First-principles data

1. Al3Pd2Y (P6/mmm): PET-OMat-S (machine-learned potential) Voigt–Reuss–Hill shear modulus 58.64 GPa, isotropic Young's modulus in the Voigt–Reuss–Hill (VRH) scheme 149.9 GPa, elastic constant C11 178.7 GPa, elastic constant C12 65.96 GPa, elastic constant C13 79.55 GPa, elastic constant C33 213.4 GPa
2. Co4FeMn3 (Pmmm): MEAM (force field) Voigt–Reuss–Hill shear modulus 44.39 GPa, isotropic Young's modulus in the Voigt–Reuss–Hill (VRH) scheme 123.4 GPa, Hill-averaged Poisson ratio 0.390, longitudinal wave speed cL in a polycrystal 5.446 km/s, transverse sound velocity vt of the polycrystalline aggregate 2.316 km/s, θD^el 345.9 K
3. Ac2SiCl2 (P-3m1): SevenNet-0+D3(BJ) (machine-learned potential) Voigt–Reuss–Hill shear modulus 16.53 GPa, isotropic Young's modulus in the Voigt–Reuss–Hill (VRH) scheme 44.60 GPa, elastic constant C11 63.08 GPa, elastic constant C12 42.93 GPa, elastic constant C13 38.88 GPa, elastic constant C33 75.70 GPa
4. Cu2P2Si (I-42d): PET-OMAD-S (machine-learned potential) Voigt–Reuss–Hill shear modulus 35.63 GPa, isotropic Young's modulus in the Voigt–Reuss–Hill (VRH) scheme 96.73 GPa, elastic constant C11 196.2 GPa, elastic constant C12 56.85 GPa, elastic constant C13 88.04 GPa, elastic constant C33 159.7 GPa
5. B5P2BiSb2 (R3m): PET-OMat-S (machine-learned potential) Voigt–Reuss–Hill shear modulus 84.01 GPa, isotropic Young's modulus in the Voigt–Reuss–Hill (VRH) scheme 200.7 GPa, elastic constant C11 224.4 GPa, elastic constant C12 52.58 GPa, elastic constant C13 43.61 GPa, elastic constant C33 258.0 GPa
6. Mg2Se4Sn (Fd-3m): MACE-MPA-0 (machine-learned potential) Voigt–Reuss–Hill shear modulus 20.04 GPa, isotropic Young's modulus in the Voigt–Reuss–Hill (VRH) scheme 52.99 GPa, elastic constant C11 68.21 GPa, elastic constant C12 40.25 GPa, elastic constant C44 25.51 GPa, Hill-averaged Poisson ratio 0.322
7. Co3Fe4Pd (I4/mmm): MACE-MPA-0 (machine-learned potential) (remark: doubtful: it relaxed to a cell whose proportions differ from the given one's by over 8%) Voigt–Reuss–Hill shear modulus 78.66 GPa, isotropic Young's modulus in the Voigt–Reuss–Hill (VRH) scheme 208.0 GPa, elastic constant C11 329.1 GPa, elastic constant C12 83.12 GPa, elastic constant C13 172.7 GPa, elastic constant C33 237.5 GPa
8. gupeiite (Fe3Si): MACE-MPA-0 (machine-learned potential) Voigt–Reuss–Hill shear modulus 86.82 GPa, isotropic Young's modulus in the Voigt–Reuss–Hill (VRH) scheme 227.1 GPa, elastic constant C11 268.2 GPa, elastic constant C12 161.3 GPa, elastic constant C44 120.2 GPa, Hill-averaged Poisson ratio 0.308 [measured: shear modulus = 88 GPa (experimental value quoted from Rausch and Kayser), Young's modulus = 203.07 GPa, C11 = 232 GPa (single crystal, 293 K, ultrasonic), C12 = 156.27 GPa (DO3), C44 = 135 GPa (single crystal, 293 K, ultrasonic)]